Computed values

formula  space group  system  functional  remark  result  experimental value
Sc₂PBi  P6₃/mmc, no. 194  +1.5% (11-20) biaxial strain  HSE06  -  lowest optical phonon at the zone centre (negative if imaginary) 57.09 cm⁻¹  -
Al₆P₂As₃Sb  Pmm2, no. 25  -  GFN1-xTB (tight binding)  -  volume 22.0 Å³/atom  -
HfPdGa  P-6m2, no. 187  -  PET-OMat-S (machine-learned potential)  -  bulk modulus 125 GPa  -
Cs₂AcLaSe₃S  Pm, no. 6  -  r2SCAN  -  hole mass (harmonic mean over directions) 0.722 m_e; highest zone-centre vibration of the computed cell 198.4 cm⁻¹; energy of mixing from Cs2AcLaS4 and Cs2AcLaSe4 in the P2/m structure 5.366 meV/atom  -
HfMoS₂Te₂  P-6m2, no. 187  -  rev-vdW-DF2  without LO-TO splitting  highest zone-center phonon 365 cm-1  -
alpha-B  -  -1.5% [11-20] uniaxial strain  PBEsol  -  lowest optical phonon at the zone centre (negative if imaginary) 488.4 cm⁻¹; mean lattice thermal conductivity at 300 K 117.7 W/(m K); lattice thermal conductivity across the c axis at 300 K 93.63 W/(m K); lattice thermal conductivity along the c axis at 300 K 165.9 W/(m K); mean lattice thermal conductivity at 300 K with a single isotope of each element 137.2 W/(m K)  unstrained B (phase not stated): thermal conductivity = 27 W/(m K) (300 K); unstrained B (rhombic): thermal conductivity = 27.4 W/(m K) (298 K); unstrained B (β-rhombohedral, R-3m): thermal conductivity = 27.4 W/(m K) (298 K)
In₃Cr₂NiO₆  C2/m, no. 12  -  HSE06  not the ground state  computed band gap 0.00 eV  -
Ba₄As₅P₇  P1, no. 1  -  HSE06  -  formation energy -0.74 eV/atom  -
PbSbNO₂  Ima2, no. 46  -  r2SCAN  -  hole mass (harmonic mean over directions) 0.677 m_e  -
Ca₂RhLiN  P4/mmm, no. 123  -  PBEsol+DMFT  -  largest lasting moment of a d shell in the paramagnet 0.044 μB; largest instantaneous moment of a d shell 1.143 μB; mass enhancement of the quasiparticles 1.043  -
Ti₄RuPd  P4/mmm, no. 123  -  HSE06  -  formation energy -0.58 eV/atom  -
CaPt₃ZnAl  P2/m, no. 10  -  HSE06  -  lowest optical phonon at the zone centre (negative if imaginary) 58.06 cm⁻¹  -
LaMgNi₂Ga₂  P-3m1, no. 164  -  AM05  -  density of states within about 0.2 eV of the Fermi level 0.622 states/eV per atom  -
SnB2O3Cl2  P31m  -  HSE06  -  computed smallest direct gap 4.724 eV  -
MgHg2Se3  Cm  -  PBEsol  doubtful: it relaxed to a cell whose proportions differ from the given one's by over 8%  volume 27.9 Å³/atom  -
InAl3Sb2As2  Cm  -1.6% biaxial strain in the (010) plane  r2SCAN  -  lowest optical phonon at the zone centre (negative if imaginary) 40.94 cm⁻¹  -
Zr₂TiHfN₄  P3m1, no. 156  -  r2SCAN  -  volume 11.3 Å³/atom  -
Ta3W5  Pmm2  -  PBEsol  -  resistivity at 300 K 41.9 μΩ cm  -
MgOBr  C2/m, no. 12  -  mBEEF  -  computed smallest direct gap 3.546 eV  -
B₄PAsSb₂  R3m, no. 160  +0.5% [11-20] uniaxial strain  LDA  -  energy relative to the unstrained cell 0.288 meV/atom; uniaxial stress, positive in tension 1.266 GPa  -
TiZn₂Sb  I-4m2, no. 119  lattice parameters set to ZrZn₂Sb values  PBEsol  -  resistivity from phonons at 300 K (in the basal plane) 30.16 μΩ cm; resistivity from phonons at 300 K (along c) 51.18 μΩ cm; electron-phonon coupling constant λ 0.364; electrons' mean free path at 300 K 5.170 nm  -
AgZn2AlSe3S  Cm  -  r2SCAN  -  hole mass (harmonic mean over directions) 0.454 m_e; highest zone-centre vibration of the computed cell 415.4 cm⁻¹; energy of mixing from AgZn2AlSe4 and AgZn2AlS4 in the I-42m structure 3.849 meV/atom  -
Sn₃Ge₂  R3m, no. 160  -  PET-OMAD-S (machine-learned potential)  -  elastic constant C44 18.43 GPa; Poisson's ratio (Hill average) 0.297; Vickers hardness (empirical estimate) 3.243 GPa; longitudinal speed of sound in a polycrystal 3.649 km/s; transverse speed of sound in a polycrystal 1.959 km/s; elastic Debye temperature 210.2 K  -
tetragonal rutile SnO₂  -  -  PBEsol  -  volume 12.2 Å³/atom  volume = 11.97 Å³/atom (diffraction)
CuAl  Pm, no. 6  -  HSE06  -  volume 13.6 Å³/atom  CuAl (C2/m): volume = 14.03 Å³/atom (diffraction)
Ti₂Al  P6₃/mmc, no. 194  -  r2SCAN  -  resistivity at 300 K 56.2 μΩ cm  -
Al₃BAs₃Sb  P3m1, no. 156  -  r2SCAN  -  formation energy -0.16 eV/atom  -
Sc₂AsPSe₈  P1, no. 1  -  PET-MAD-S 1.6+D3(BJ) (machine-learned potential)  -  bulk modulus 32 GPa  -
BeAl2Te3Se  P1  +1.5% uniaxial strain along [100]  PBEsol  -  lowest optical phonon at the zone centre (negative if imaginary) 72.80 cm⁻¹; mean electronic relative permittivity 7.973; long-wavelength refractive index (mean over directions) 2.824  -
InAlAsSb  Pmm2, no. 25  at 0.5 GPa  r2SCAN  -  longest distance from Al to its first shell of neighbours 2.648 Å; change in volume -0.859 %  -
SrHgIn₂Ge  I4mm, no. 107  -2.4% (110) biaxial strain  PBEsol  -  strain normal to the (110) plane 2.859 %  -
Zr₄RhCu  Cmmm, no. 65  -  r2SCAN  -  volume 19.3 Å³/atom  -